Cu2ZnSnSe4 (I-42m): calculated and measured properties

### Lattice constant a
| source | value | notes |
|---|---|---|
| vdW-DF2 | 5.956 Å | calculated |
| revPBE+D3 | 5.645 Å | calculated |
| B3LYP | 5.81 Å | calculated |
| r2SCAN | 5.69 Å | calculated |
| LDA | 5.597 Å | calculated |
| r2SCANh | 5.678 Å | calculated |
| r2SCAN+rVV10 | 5.662 Å | calculated |
| optB86b-vdW | 5.719 Å | calculated |
| SCAN | 5.678 Å | calculated |
| PBEsol | 5.666 Å | calculated |
| PBE0 | 5.703 Å | calculated |
| PBE | 5.766 Å | calculated |
| r2SCAN+D4 | 5.666 Å | calculated |
| HSEsol | 5.644 Å | calculated |
| lab | 5.688 Å | stannite, 300 K |
| lab | 5.681 Å | stannite, 300 K |
| lab | 5.684 Å | stannite, XRD |
| lab | 5.688 Å | diffraction |

### Lattice thermal conductivity at 300 K
| source | value | notes |
|---|---|---|
| PET-MAD-S 1.6 (machine-learned potential) | 5.952 W/(m K) | calculated |
| r2SCAN | 7.219 W/(m K) | calculated |
| PBEsol | 7.951 W/(m K) | calculated |
| PET-OMAD-S+D3(BJ) (machine-learned potential) | 6.859 W/(m K) | calculated |
| PET-OMAD-S (machine-learned potential) | 6.95 W/(m K) | calculated |
| lab | 3.2 W/(m K) | thermal conductivity, stannite, 298 K |

### Lattice constant c
| source | value | notes |
|---|---|---|
| revPBE | 11.63 Å | calculated |
| PBE | 11.53 Å | calculated |
| HSE06 | 11.49 Å | calculated |
| rVV10 | 11.61 Å | calculated |
| optB88-vdW | 11.53 Å | calculated |
| PBEsol | 11.32 Å | calculated |
| PBE0 | 11.5 Å | calculated |
| vdW-DF3-opt2 | 11.44 Å | calculated |
| r2SCAN0 | 11.46 Å | calculated |
| HSE06+D3 | 11.31 Å | calculated |
| LDA | 11.19 Å | calculated |
| r2SCAN | 11.42 Å | calculated |
| r2SCAN+rVV10 | 11.36 Å | calculated |
| PBE+D3 | 11.36 Å | calculated |
| lab | 11.341 Å | stannite, 300 K |
| lab | 11.401 Å | powder XRD |